{"formula": "RbLiCd₂Bi₂", "sg": "P3̄m1", "xc": "DFT (r2SCAN)", "magnetization M [μB per atom]": 0.00}
{"formula": "ThFe₂", "sg": "Fd3̄m", "xc": "DFT (r2SCAN)", "D_calc [g cm⁻³]": 10.94, "decomposition energy (negative if stable) [meV atom⁻¹]": 117, "cohesive energy Ec [eV per atom]": 4.97, "density of states at the Fermi energy [per eV per atom]": 1.21}
{"formula": "RbBiCl₂F₂", "sg": "Cmcm", "case": "start: r²SCAN", "xc": "G0W0@r²SCAN", "minimum direct band gap Eg (G0W0 on r2SCAN) [eV]": 6.71, "offset of the smallest direct gap above the band gap in G0W0 starting from r2SCAN [eV]": 0.38}
{"formula": "LiSc(CN₂)₂", "sg": "C2/m", "xc": "hybrid DFT (HSE06)", "clamped-ion dielectric permittivity ε(∞)": 3.83, "wavenumber of the lowest optical phonon at the Γ point [cm^-1]": 153, "frequency of the highest optical mode at the Γ point (LO–TO splitting included) [cm^-1]": 2306}
{"formula": "beta-lithium aluminide", "xc": "DFT (r2SCAN)", "D_calc [g cm⁻³]": 1.77, "decomposition energy (negative if stable) [meV atom⁻¹]": -16, "cohesive energy Ec [eV per atom]": 2.78, "density of states at the Fermi energy [per eV per atom]": 0.16, "measured": "density = 1.725 g/cm³ (δ, cubic)"}
{"formula": "Cs₂LaLuS₄", "sg": "P3̄m1", "xc": "DFT (r2SCAN)", "clamped-ion dielectric permittivity ε(∞)": 4.62}
{"formula": "AgScS₂", "sg": "R3̄m", "xc": "r²SCAN+rVV10", "D_calc [g cm⁻³]": 4.70, "decomposition energy (negative if stable) [meV atom⁻¹]": 27, "cohesive energy Ec [eV per atom]": 4.80}
{"formula": "Pb₂SnF₆", "sg": "P2/c", "xc": "DFT (r2SCAN)", "V/N [A^3/atom]": 17.0}
{"formula": "rock salt yttrium nitride", "xc": "r²SCAN+rVV10", "ΔEf [eV per atom]": -2.04, "measured": "formation enthalpy = -71 kcal/mol (298 K)"}
{"formula": "Ca₄OI₆", "sg": "P6₃mc", "xc": "DFT (r2SCAN)", "magnetization M [μB per atom]": 0.00}
{"formula": "La3InAl2H18", "sg": "P-3", "xc": "DFT (r2SCAN)", "D_calc [g cm⁻³]": 4.18, "decomposition energy (negative if stable) [meV atom⁻¹]": 49}
{"formula": "Na2Li2Cu2Se3", "sg": "Immm", "case": "temperature: 300", "xc": "self-consistent phonons (a learned potential corrected by r²SCAN, on DFT's structure as the potential relaxed it when warm)", "minimum static SCPH frequency in the supercell at 300 K with a machine-learned potential corrected to r2SCAN [cm^-1]": 20, "lowest cell-doubling ω_static (SCPH, 300 K, r2SCAN-corrected MLP) [cm^-1]": 30, "static frequency of the lowest-lying zone-centre optic mode at 300 K by SCPH with an interatomic potential corrected to the r2SCAN level [cm^-1]": 55, "anharmonicity score σ^A at 300 K from SCPH using an r2SCAN-corrected MLIP": 0.38, "equilibrium volume at 300 K (SCPH, r2SCAN-corrected MLIP) [A^3/atom]": 18.73, "F_vib(300 K, SCPH, r2SCAN-corrected MLIP) [meV atom⁻¹]": -24.1}
{"formula": "PrRe₂B₂", "sg": "Fddd", "xc": "PBEsol, fully quasi-harmonic", "mean linear thermal expansion coefficient at 300 K (full QHA, PBEsol) [ppm/°C]": 5.2}
{"formula": "Rh₄Sn₇", "sg": "I4mm", "xc": "DFT (r2SCAN)", "D_calc [g cm⁻³]": 9.22, "decomposition energy (negative if stable) [meV atom⁻¹]": 118, "cohesive energy Ec [eV per atom]": 4.36, "density of states at the Fermi energy [per eV per atom]": 0.40}
{"formula": "CdVO₂(PO₄)", "sg": "P1", "xc": "DFT (r2SCAN)", "D_calc [g cm⁻³]": 4.54, "decomposition energy (negative if stable) [meV atom⁻¹]": 110, "cohesive energy Ec [eV per atom]": 5.06}
{"formula": "Ba₂InSbO₆", "sg": "Fm3̄m", "xc": "G0W0@r²SCAN (with r²SCAN's spin-orbit coupling added)", "calculated minimum direct gap minus fundamental gap from G0W0 with spin-orbit coupling [eV]": 0.00}
{"formula": "Ba2ZrGe2O8", "sg": "P4bm", "xc": "DFT (r2SCAN)", "D_calc [g cm⁻³]": 4.94, "decomposition energy (negative if stable) [meV atom⁻¹]": 58, "cohesive energy Ec [eV per atom]": 5.83}
{"formula": "KTaMo₂O₉", "sg": "Cm", "xc": "DFT (r2SCAN)", "calculated band gap volume deformation potential [eV]": 1.18, "hydrostatic pressure coefficient of Eg [meV per GPa]": -14.8, "calculated direct-gap volume deformation potential aV [eV]": 4.00}
{"formula": "K₄ZnAs₂", "sg": "R3̄m", "xc": "DFT (r2SCAN)", "highest Γ-point phonon frequency without LO–TO splitting [cm^-1]": 330, "wavenumber of the most intense Raman band [cm^-1]": 74, "Raman efficiency of the most intense line above 50 cm⁻¹ [10⁻⁹ per cm and steradian]": 435.4, "combined scattering efficiency of all Raman peaks above 50 cm⁻¹ (longitudinal optical phonons omitted) [10⁻⁹ per cm and steradian]": 786.8, "area of the most intense Raman band as a percentage of the total spectral area [%]": 55}
{"formula": "MoTc₃Al₂B₄", "sg": "Amm2", "xc": "DFT-LDA", "1/α at 30.4 nm (TDDFT) [nm]": 15.9, "1/α at 58.4 nm (TDDFT) [nm]": 7.4, "TDDFT reflectance at 30.4 nm [%]": 0.69, "TDDFT reflectance at 58.4 nm [%]": 33.9}
{"formula": "monoclinic RbTaO3", "sg": "C2/m", "xc": "r²SCAN+rVV10", "ΔEf [eV per atom]": -2.89}
{"formula": "BaCu₂SnS₄ (CBTS)", "sg": "P3₁21", "xc": "DFT (r2SCAN)", "V/N [A^3/atom]": 23.1}
{"formula": "LiMgPtSn", "sg": "F4̄3m", "xc": "DFT (r2SCAN)", "V/N [A^3/atom]": 16.7, "measured": "volume = 16.36 Å³/atom (diffraction)"}
{"formula": "Nb2SeSCl2", "sg": "P3m1", "xc": "hybrid DFT (HSE06)", "calculated bandgap [eV]": 1.05}